First-principles data

Crystal, Space group, observed, Theory, Atomic volume [Å^3/atom]
RhTe8, P-1, -, r2SCAN+rVV10, 30
monoclinic La₂MgBe₂Si₂O₁₀, "P2₁/c, monoclinic", -, DFT-r2SCAN, 11
cubic LaOs₄As₁₂, "Im3̄, cubic", -, DFT-r2SCAN, 19
Cs3AgF4, Pm-3m, -, DFT-r2SCAN, 24
Ba2La3Cu4O10, I4mm, -, DFT-r2SCAN, 15
tetragonal KTeF₅, "I4mm, tetragonal", KTeF5 (Pbcm): volume = 17.48 Å³/atom (diffraction), PBE0, 27
alpha-CaCr₂O₄, -, volume = 11.79 Å³/atom (diffraction), r2SCAN+rVV10, 11
orthorhombic CuTaTe₃, "Pnma, orthorhombic", -, r2SCAN+D4, 26